{"compound": "Bi2 Ge1 Se2 Te2", "space_group": "R3̄m", "system": "under 2 GPa", "method": "PET-MAD-S 1.6 (machine-learned potential)", "volume per atom [Å³ per atom]": 27.4}
{"compound": "Ir1 Ni3 Pt4 Si4", "space_group": "Pm", "method": "SevenNet-0 (machine-learned potential)", "bulk modulus K [GPa]": 204}
{"compound": "Al2InAs3", "space_group": "Cmc21", "system": "+0.75% uniaxial strain along [001]", "method": "HSE06", "longest center-to-vertex distance in the In coordination polyhedron [Å]": 2.648, "⟨ε⊥⟩ [%]": -0.146}
{"compound": "GeAs4STe6", "space_group": "P-3m1", "system": "+1% biaxial strain in the (0001) plane", "method": "r2SCAN0", "calculated band gap [eV]": 1.06}
{"compound": "Au2 C1 Co1 Mg1", "space_group": "P4/mmm", "method": "SevenNet-l3i5 (machine-learned potential)", "shear modulus (VRH average) [GPa]": 36.28, "E_Hill [GPa]": 102.6, "C11 [GPa]": 268.4, "C12 [GPa]": 135.0, "C13 [GPa]": 150.2, "C33 [GPa]": 406.8}
{"compound": "Pu1 Tl3", "space_group": "Pm3̄m", "system": "+4.5% (111) biaxial strain", "method": "HSE06", "volume per atom [Å³ per atom]": 28.9}
{"compound": "Ag1 Ga1 S2", "space_group": "P3m1", "system": "+1.5% [112̄0] uniaxial strain", "method": "LDA", "volume per atom [Å³ per atom]": 17.9, "expt.": "unstrained Ag1 Ga1 S2 (I-42d): volume 21.30 Å³/atom (diffraction)"}
{"compound": "CdMnSi", "space_group": "P4/nmm", "method": "rVV10", "remark": "not the ground state", "volume per atom [Å³ per atom]": 16.2}